According to HISS, an Al2V2O7(001) slab (space group C2/c) (4.8 Å thick) has a theoretical VBM–CBM gap of 4.37 eV.
According to LDA, a ZrAg2In(110) slab (space group P4mm) (4.5 Å thick) has a theoretical VBM–CBM gap of 0.00 eV.
According to HISS, NbVO5 (space group P21/m) has a theoretical VBM–CBM gap of 4.26 eV.
At the HSE06@PBE level, a wurtzite BP(10-10) slab (8.3 Å thick) shows a theoretical VBM–CBM gap of 1.50 eV. Experiment gives bulk BP (F-43m) a band gap of 2.0 eV (300 K).
According to TASK, Al3Ga2NP4 (space group P1) has a theoretical VBM–CBM gap of 2.37 eV.
According to LDA, HfSbS4 (space group C2/m) has a theoretical VBM–CBM gap of 0.00 eV.
At the HSE06+D3 level, an atomically thin sheet of H4NI phase III (1 ML) shows a theoretical VBM–CBM gap of 5.38 eV.
According to HSE06, TaNO (space group I41md) has a theoretical VBM–CBM gap of 2.64 eV. In the lab, TaNO (P21/c) shows a band gap of 2.4 eV.
At the r2SCAN+SOC level, Ti2Pt (space group I4/mmm) shows a theoretical VBM–CBM gap of 0.00 eV.
According to HSE06, a MgSc5Ir4(110) slab (space group P4/mmm) (6.6 Å thick) has a theoretical VBM–CBM gap of 0.00 eV.
According to HSE03, CoNi2Sn4 (space group C2/m) has a theoretical VBM–CBM gap of 0.00 eV.
According to r2SCAN+rVV10+SOC, a Ti3Ru(010) slab (space group Cmcm) (8.8 Å thick) has a theoretical VBM–CBM gap of 0.00 eV.
According to HSE06, a Pb2Sn2SeTe3(10-10) slab (space group R-3m) (6.4 Å thick) has a theoretical VBM–CBM gap of 0.45 eV.
At the HSEsol level, the (010) surface of Ti4Ni2P3 (space group Amm2) (5.4 Å film) shows a theoretical VBM–CBM gap of 0.00 eV.
At the HSE06 level, ZrTaNb6 (space group Amm2) shows a theoretical VBM–CBM gap of 0.00 eV.
At the DD-r2SCANH level, Al3InGa6P10 (space group P1) shows a theoretical VBM–CBM gap of 2.46 eV.
According to HSE12, a MnCo4(110) slab (space group I4/m) (3.9 Å thick) has a theoretical VBM–CBM gap of 0.00 eV.
According to MS1, PdAu (space group Pmma) has a theoretical VBM–CBM gap of 0.00 eV.
At the HSE06 level, a PdNi3In6(11-20) slab (space group P3m1) (4.4 Å thick) shows a theoretical VBM–CBM gap of 0.00 eV.
According to HSE06, Mg4Zn4Te3Se5 (space group P1) has a theoretical VBM–CBM gap of 2.56 eV.
According to v2-sregTM, the (10-11) surface of Ca4Ga2Al (space group R-3m) (4.4 Å film) has a theoretical VBM–CBM gap of 0.00 eV.
At the HSE06 level, a WRhPtNi(100) slab (space group I-4m2) (3.8 Å thick) shows a theoretical VBM–CBM gap of 0.00 eV.
At the HSE06 level, a Hf2Cu2Ga(101) slab (space group P4/mbm) (13.2 Å thick) shows a theoretical VBM–CBM gap of 0.00 eV.
According to SCAN+rVV10, CaTi2In3Ga (space group Fmm2) has a theoretical VBM–CBM gap of 0.00 eV.